BaCo2GeO6 in R-3c, No. 167 / r2SCAN+U / formation energy per atom -1.92 eV atom⁻¹
GeTa2Te6 in R-3m, No. 166 / r2SCAN+rVV10 / density ρ 7.85 g cm⁻³ / energy relative to competing phases 110 meV per atom / cohesive energy 4.20 eV atom⁻¹ / electronic DOS g(E_F) 0.30 per eV per atom
AgNiO3 in Cmmm, (120) surface / DFT-r2SCAN (remark: perhaps lowered by a distortion) / surface formation energy 1.16 J/m2
TaWO4 in I4_1md, No. 109, (310) surface plane / DFT-r2SCAN / surface formation energy 1.68 J/m2
ZrMo2O6 in P-31m, No. 162 / DFT-r2SCAN (remark: the magnetic order is undecided) / maximum local moment m_max 0.84 μB / magnetization 0.00 T / abs((N_↑ − N_↓)/(N_↑ + N_↓)) at E_F 0.00 %
ZnSnO in Cm / r2SCAN+rVV10 / net magnetization 0.00 μ_B/atom
Co2HfGe in Fm-3m, No. 225 / DFT-r2SCAN / shear modulus of elasticity 81 GPa / Young modulus 213 GPa
Co2RuIr in I-4m2 / DFT-r2SCAN / shear modulus of elasticity 109 GPa / Young modulus 282 GPa
Li3Pm2TlSn in R3m, No. 160 / DFT-r2SCAN / formation energy per atom -0.45 eV atom⁻¹
LuZrO3F in P2_1, No. 4 / DD-r2SCANH with spin-orbit coupling / calculated energy gap 6.90 eV
HfMoO5 in Pbcm, No. 57 / r2SCAN+rVV10 / density ρ 6.71 g cm⁻³ / energy relative to competing phases 107 meV per atom / cohesive energy 6.60 eV atom⁻¹
InSnSb in P3m1, No. 156 / r2SCAN+rVV10 / density ρ 6.83 g cm⁻³ / cohesive energy 2.99 eV atom⁻¹ / electronic DOS g(E_F) 0.355 per eV per atom
TiIrZn in P-3m1, No. 164 / DFT-r2SCAN / density ρ 11.63 g cm⁻³ / energy relative to competing phases -33 meV per atom / cohesive energy 5.13 eV atom⁻¹ / electronic DOS g(E_F) 0.23 per eV per atom
LuNbGe in Pnma, No. 62 / DFT-r2SCAN / calculated energy gap 0.00 eV
MoMn2Co3B3 in Pmma, No. 51 / DFT-r2SCAN / bulk modulus 245 GPa
Co2TiGa in I4/mmm, No. 139 / DFT-r2SCAN / shear modulus of elasticity 109 GPa / Young modulus 271 GPa
Bi2PdHfSe6 in P-1, No. 2 / r2SCAN+rVV10 / density ρ 7.30 g cm⁻³ / energy relative to competing phases 56 meV per atom / cohesive energy 3.95 eV atom⁻¹ / electronic DOS g(E_F) 0.12 per eV per atom
Fe2MoO6 in Aea2, No. 41 / r2SCAN+U / maximum local moment m_max 3.79 μB / magnetization 0.00 T / energy of the lowest non-ferromagnetic order relative to the ferromagnetic state -205 meV per magnetic atom
MgMn6O12 in Cc, No. 9 / r2SCAN+U / calculated energy gap 1.64 eV
orthorhombic perovskite ScAlO3 / DFT-r2SCAN / formation energy per atom -3.57 eV atom⁻¹
Ti3Si7 in Cmcm, No. 63 / DFT-r2SCAN / formation energy per atom -0.44 eV atom⁻¹
GdBiO3 in P6_3/mmc, No. 194 / DFT-HSE06 / calculated minimum direct energy gap 2.57 eV; vs experiment: GdBiO3 (fluorite-type cubic, Fm-3m): band gap = 2.25 eV (powder, UV-Vis diffuse reflectance)
rhombohedral LaAlO3 / DFT-r2SCAN / formation energy per atom -3.63 eV atom⁻¹; vs experiment: formation enthalpy = -3588 kJ/mol for La2Al2O6 (298 K)
CaB2O4 in P21/c / an optimally tuned hybrid (PBE-based) / calculated difference between the minimum direct gap and the fundamental gap with the optimally tuned hybrid functional 0.00 eV / optimally tuned short-range exact-exchange fraction 34.9 % / quadratic spread of the Wannier function used to tune the functional 0.86 Å²
Zn2GaO3(NO3) in P21/c / r2SCAN+rVV10 / net magnetization 0.00 μ_B/atom
Ba3ScRhBi4 in P2_12_12_1, No. 19 / DFT-r2SCAN / density ρ 7.20 g cm⁻³ / energy relative to competing phases 195 meV per atom / cohesive energy 3.55 eV atom⁻¹ / electronic DOS g(E_F) 0.40 per eV per atom
ScTaO3S in P-1, No. 2 / r2SCAN+rVV10 / calculated minimum direct energy gap 2.64 eV
Ga2IrO6 in P312, No. 149, (11-22) surface plane / DFT-r2SCAN / surface formation energy 1.09 J/m2
In2SnO2 in P3m1 / r2SCAN+rVV10 / density ρ 6.95 g cm⁻³ / energy relative to competing phases 90 meV per atom / cohesive energy 4.07 eV atom⁻¹ / electronic DOS g(E_F) 0.20 per eV per atom
Mg4Mn3Ga3 in Pmma, No. 51 / DFT-r2SCAN / calculated energy gap 0.00 eV
tetragonal Mo5Si3 in I4/mcm, No. 140, (321) surface plane / DFT-r2SCAN / work function 4.39 eV
Zr3O in P6_222, No. 180, (20-23) surface plane / DFT-PBEsol / work function 3.09 eV